fluorite-type SrCl2 (Fm-3m): theory against experiment

### Density
| source | value | notes |
|---|---|---|
| expt. | 3.05 g/cm³ | cubic |
| expt. | 3.052 g/cm³ | fluorite, 300 K, X-ray |
| expt. | 3.094 g/cm³ | - |
| r2SCAN meta-GGA | 3.08 g/cm³ | calculated |
| rev-vdW-DF2 | 3.12 g/cm³ | calculated |
| HSE06+D3 | 3.108 g/cm³ | calculated |
| r²SCAN+rVV10 | 3.14 g/cm³ | calculated |
| r²SCAN+D3 | 3.13 g/cm³ | calculated |
| r²SCAN0 | 3.1 g/cm³ | calculated |
| DFT (PBE) | 3.013 g/cm³ | calculated |
| DFT (PBEsol) | 3.185 g/cm³ | calculated |

### Mean speed of sound
| source | value | notes |
|---|---|---|
| expt. | 2.52 km/s | 195 K, Debye average of orientation-averaged ultrasonic speeds |
| r²SCAN+rVV10 | 2.51 km/s | calculated |

### LO phonon
| source | value | notes |
|---|---|---|
| expt. | 228 cm⁻¹ | fluorite, single crystal, infrared |
| expt. | 243 cm⁻¹ | fluorite |
| DFT (PBEsol) | 226 cm⁻¹ | calculated |
| HSEsol | 231 cm⁻¹ | calculated |
| r²SCAN+rVV10 | 231 cm⁻¹ | calculated |
| DFT-LDA | 236 cm⁻¹ | calculated |
| r²SCAN+D4 | 230 cm⁻¹ | calculated |
| r2SCAN meta-GGA | 227 cm⁻¹ | calculated |
| B3LYP | 218 cm⁻¹ | calculated |
| HSE06+D3 | 235 cm⁻¹ | calculated |
| PBE0 | 225 cm⁻¹ | calculated |
| PBE+D3 | 226 cm⁻¹ | calculated |
| HSE06 hybrid DFT | 224 cm⁻¹ | calculated |
| RPBE | 206 cm⁻¹ | calculated |
| r²SCAN0 | 231 cm⁻¹ | calculated |
| DFT (PBE) | 217 cm⁻¹ | calculated |